With the study of a defect (r²SCAN+rVV10, against HSE06's band edges), we obtain for the point defect Y_{Nb} in triclinic NbSe2Cl2 (space group P-1, triclinic) a defect formation enthalpy at mid-gap E_F under the growth conditions most favourable to the defect of 1.28 eV.

Calculations on a (100)-oriented surface of tetragonal MnFeCo2 (space group P4/mmm, tetragonal) with r2SCAN yield a surface energy γ of 2.61 J/m2.

Calculations on tetragonal Cd4BeTe5 (space group I-4, tetragonal) with NEVPT2 yield a Co²⁺ ⁴T_1(F) absorption band energy of 0.619 eV and an energy of the ⁴T_1(⁴P) absorption band of Co²⁺ of 2.22 eV.

Calculations on a (112)-oriented surface of tetragonal Rh3Pt (space group I4/mmm, tetragonal) with r2SCAN yield a surface energy γ of 2.12 J/m2.

Calculations on the (110) surface of pyrite-type PtP2 (space group Pa-3) with r2SCAN yield a surface energy γ of 1.98 J/m2.

With r²SCAN+rVV10, we obtain for a (001)-oriented surface of monoclinic Ag2CdSiSe3S (space group Cm, monoclinic) (remark: may be polar) a surface energy γ of 1.05 J/m2.

Calculations on a (100)-oriented surface of pyrite-type NiAs2 with r2SCAN yield a ΔE_O* (r2SCAN) of 1.282 eV, a ΔE_ads(OOH) at the r²SCAN level of 3.75 eV and a ΔE(O*) − ΔE(OOH*) computed with r2SCAN of -2.47 eV.

With r²SCAN, against HSE06's band edges, we obtain for the point defect Na_{Ga} in monoclinic Ga2O3 a deepest defect energy level (above the VBM or below the CBM, whichever is closer) of 1.91 eV.

With r2SCAN, we obtain for a (10-1)-oriented surface of monoclinic Mg5ZnO6 (space group C2/m, monoclinic) an ionisation energy of 5.04 eV.

Calculations on orthorhombic CoSbS (space group Pca2_1, orthorhombic) (NSP calculation) with r²SCAN+rVV10 yield a calculated smallest valence-to-conduction band separation at the same k-point of 0.84 eV. Measurements on CoSbS (Pbca) find a band gap of 0.69 eV (polycrystal, Arrhenius slope of the intrinsic resistivity above 700 K).

With r2SCAN, we obtain for tetragonal Tm2GeS (space group I4_1/amd, tetragonal) a bulk modulus K of 84 GPa.

With r²SCAN+rVV10, we obtain for the neutral point defect Vac_{S} in orthorhombic Ag2ZnIn2S5 (space group C222_1, orthorhombic) (at the S-rich extreme) a defect formation enthalpy ΔH_f of 1.63 eV.

Calculations on Mg2Ga2Te5 (space group P-3m1) with HSE06+D3 yield a magnetization M of 0.00 μB/atom.

Calculations on Ruddlesden–Popper Sr3Sn2O7 (space group Cmc2_1, orthorhombic) with r2SCAN yield a magnetization M of 0.00 μB/atom.

Calculations on TbCu2Ga3 (space group P6/mmm) with r2SCAN (remark: 4f moments left out) yield a magnetization M of 0.00 μB/atom.

With r2SCAN, we obtain for trigonal V5Au (space group P-3c1, trigonal) a magnetization M of 0.00 μB/atom.